Calculated properties

crystal & space group & system & method & remark & result & measured \\
\hline
monoclinic SnSi$_2$O$_6$ & #15 & - & rigid-ion Morse (force field) & - & atomic volume 12.2 A^3/atom & - \\
rhombohedral indium gallium sulfide InGaS$_3$ & #155 & - & PBE+D4 & doubtful: the gap is so narrow that the bands may be crossed or inverted & calculated band-gap energy 0.10 eV & InGaS3 (P61): band gap = 2.73 eV (imaging spectroscopic ellipsometry) \\
indium gallium selenide In$_3$Ga$_5$Se$_8$ & - & sheet & PET-OMat-S+D3(BJ) (machine-learned potential) & - & formation energy per atom -0.46 eV/atom & - \\
monoclinic PbK$_2$SiTe$_4$ & #12 & - & PBE & - & average DOS within approximately ±0.4 eV of the Fermi level 0.518 states/eV per atom & - \\